formula; symmetry; system; functional; remark; result; experimental value
monoclinic Cd2Sn2S3Se; Cm; -; GLLB-SC; doubtful; effective mass of electrons 0.23 m_e; -
geversite (PtSb2); -; (001) in-plane biaxial strain of +3%; r2SCAN; -; volume per atom 24.0 Å3/atom; unstrained PtSb2 (Pa-3): volume = 22.28 Å³/atom (diffraction)
Mo; P6/mmm; -; PET-OMat-S (machine-learned potential); -; minimum optical phonon frequency ω_min at the Γ point (imaginary modes negative) -199.5 1/cm; -
tetragonal SrCaSn2O6; I-42m; -; r2SCAN; -; volume per atom 12.9 Å3/atom; -
cubic LaAlO3; Pm-3m; +1.6% biaxial strain in the (001) plane; HSE06@PBE; -; calculated lowest direct band-gap energy E_dir 5.124 eV; unstrained LaAlO3 (R-3c): band gap = 5.6 eV (single crystal, optical measurement)
tetragonal SnSiC2; P-4m2; -; B3LYP; -; calculated energy band gap 2.58 eV; -
hexagonal TaNbCo6; P-6m2; -; LDA (VWN); -; DOS within ~0.2 eV of EF 0.975 states/eV per atom; -
orthorhombic TaVRe; Imma; keeping the HfVRe lattice; PBEsol; -; "average distance from each atom to its closest neighbor 2.720 Å; ⟨d⟩ from the Ta site to its 16 NNs 3.060 Å"; -
wurtzite GaAs; P6_3mc; -; GLLB-SC; -; effective mass of electrons 0.05 m_e; GaAs (F-43m): electron mass = 0.0665 m_e (Gamma valley)
hexagonal AlBSb2; P-6m2; -; r²SCAN+D3(BJ); -; DOS within ~0.4 eV of EF 0.403 states/eV per atom; -
trigonal Ga3P2As; P3m1; (0001) in-plane biaxial strain of -1.6%; HSE06@PBE; -; calculated lowest direct band-gap energy E_dir 2.227 eV; -
Cu2O; Pn-3m; +1.5% uniaxial strain along [111]; PBEsol; without LO-TO splitting; ω_max(Γ) 658 1/cm; unstrained Cu2O (Pn-3m): highest zone-centre phonon = 79 meV (Γ4- (Γ15-) mode)
trigonal HgZnS2; P3m1; (11-20) in-plane biaxial strain of -1%; PBE; -; mh* (harmonic average over directions) 0.217 m_e; -
cubic WO3; -; -1% strain applied along the [110] axis; PBE; -; "E(ε) − E(0) 1.019 meV/atom; longitudinal stress in uniaxial tension (+) or compression (−) -2.353 GPa"; -
In4TeSeS2; P3m1; -; rVV10; -; enthalpy of formation -0.47 eV per atom; -
1T-PtS2; P-3m1; -; GW (G₀W₀@PBE); -; calculated energy band gap 1.21 eV; band gap = 0.95 eV
rhombohedral MgZnGe2O6; R3; +1.6% strain applied along the [0001] axis; PBEsol; -; "lattice constant a 4.963 Å; c-axis length 14.06 Å; D_calc 5.499 g/cm³; average distance from each atom to its closest neighbor 1.912 Å; d_min(Zn–first shell) 1.993 Å; longest Zn–neighbour distance in the first coordination sphere 1.993 Å"; -
W3NbS8; P-6m2; -1.5% biaxial strain in the (0001) plane; PBE+D3(BJ); -; "E(ε) − E(0) 7.601 meV/atom; average in-plane normal stress (+ tensile, − compressive) -4.562 GPa"; -
cubic Pt7Sb; Fm-3m; -; r²SCAN+SOC; doubtful; DOS within ~0.2 eV of EF 0.897 states/eV per atom; -
MoCrSb4; P2/m; -1% biaxial strain in the (001) plane; PBEsol; -; "longest Cr–neighbour distance in the first coordination sphere 2.693 Å; εzz (z normal to the (001) plane) 0.721 %"; -
AuCu2; P-3m1; -1% uniaxial strain along [0001]; EAM (force field); -; minimum optical phonon frequency ω_min at the Γ point (imaginary modes negative) 82.01 1/cm; -
monoclinic In3GaSe4; Pm; -1.2% strain applied along the [100] axis; revPBE+D3(BJ); -; calculated lowest direct band-gap energy E_dir 0.480 eV; -
PrBi2O4Br; P4/mmm; -; PBE+U; -; calculated energy band gap 0.62 eV; -
trigonal Al4PAs2Sb; P3m1; -; PBEsol; -; volume per atom 23.8 Å3/atom; -